Computed values

Compound & Symmetry & Functional & Remark & Formation energy [eV/atom] & lab value \\
\hline
Li2TiTeO6 & R3 & PBEsol & - & -2.03 & - \\
Ba2SnTiO6 & Fm-3m & SevenNet-l3i5 (machine-learned potential) & - & -2.65 & - \\
MoZr5N6 & P-6m2 & PBEsol & - & -1.62 & - \\
HoSmCr8Si2 & P6/mmm & PBE & - & 0.04 & - \\
SiC & P63/mmc & r2SCAN & - & 0.50 & SiC (phase not stated): formation enthalpy = -0.325 eV/atom (298 K) \\
GeSb2S4 & R3m & LAK & doubtful: it includes the strain energy of another functional's geometry & -0.16 & - \\
potassium tetrafluorogallate & I4/mcm & PBEsol+D3(BJ) & doubtful: it includes the strain energy of another functional's geometry & -2.58 & - \\
GaAlO3 & R3c & LAK & - & -2.75 & - \\
TaNbC2 & P3m1 & PET-MAD-S 1.6 (machine-learned potential) & - & -0.72 & - \\
titanium orthosilicate & F-43m & r2SCAN & - & -3.11 & - \\
KLiTaNbO6 & R3 & LDA & - & -2.95 & - \\
Al5BN6 & P3m1 & LDA & doubtful: it includes the strain energy of another functional's geometry & -1.58 & - \\
HfSiO4 & P21 & PBE & doubtful: it includes the strain energy of another functional's geometry & -3.02 & HfSiO4 (I41/amd): formation enthalpy = -2050 kJ/mol (powder, 298 K, drop solution calorimetry) \\
Fe2CoPd3Ni2 & Pmmm & MACE-MPA-0 (machine-learned potential) & - & -0.04 & - \\
LuYOsAg & F-43m & PBEsol & doubtful & -0.31 & - \\
CaCu3Sn4O12 & Im-3 & PBE & - & -1.42 & - \\
M'-yttrium tantalate & - & PBE & - & -3.29 & formation enthalpy = -2067 kJ/mol (M' monoclinic, powder, 298 K, oxide melt solution calorimetry with literature oxide enthalpies) \\
Mo2SeTe3 & P21/m & r2SCAN & doubtful: it includes the strain energy of another functional's geometry & -0.39 & - \\
HfWC2 & Pmm2 & PET-MAD-S 1.6 (machine-learned potential) & - & -0.29 & - \\
HfTi2CN2 & P3m1 & PBEsol & - & -1.62 & - \\
Al2NP & P3m1 & r2SCAN & doubtful: it includes the strain energy of another functional's geometry & -0.86 & - \\
BaSnTi2O7 & Imma & r2SCAN & - & -2.76 & - \\
Zr2TiTaSi8 & P2 & MACE-MPA-0 (machine-learned potential) & - & -0.50 & - \\
Sr3WV2O9 & P63/mmc & PBE+U & - & -2.84 & - \\
β-gallium oxide & - & BLYP & doubtful: it includes the strain energy of another functional's geometry & -1.90 & formation enthalpy = -1089.8 kJ/mol (298 K) \\
Au2C3I & R-3m & PBEsol & - & 1.60 & - \\
InAlCO & P63mc & PBE & - & -0.61 & - \\
InBN2 & R32 & rev-vdW-DF2 & - & -0.17 & - \\
SnSi2Ge3 & P3m1 & vdW-DF-C09 & doubtful: it includes the strain energy of another functional's geometry & 0.09 & - \\
ReWS2Se2 & P3m1 & PBE & doubtful: it includes the strain energy of another functional's geometry & -0.42 & - \\
Cu2ScAlO4 & C2/m & SevenNet-0+D3(BJ) (machine-learned potential) & - & -2.24 & - \\
TaVO5 & Pm & PBE & - & -2.49 & - \\